PBEsol predicts that rock-salt PbSe (Fm-3m) (+1% biaxial strain in the (001) plane) has a volume of 29.5 Å³ per atom. Experimentally, unstrained PbSe (Fm-3m) has a volume of 28.67 Å³/atom (298 K, diffraction).
LDA predicts that Pb6S3SeTe2 (No. 12) ((100) plane strained biaxially by +1%) has a volume of 27.7 Å³ per atom.
vdW-DF-cx gives KNaCr2Se4 (C2/m) (spins alternating (001) planes) a volume of 21.9 Å³ per atom.
PET-MAD-S 1.6 (machine-learned potential) gives ordered SrGa1.5Al2.5 (No. 3) (-2.4% [001] uniaxial strain) a volume of 21.3 Å³ per atom.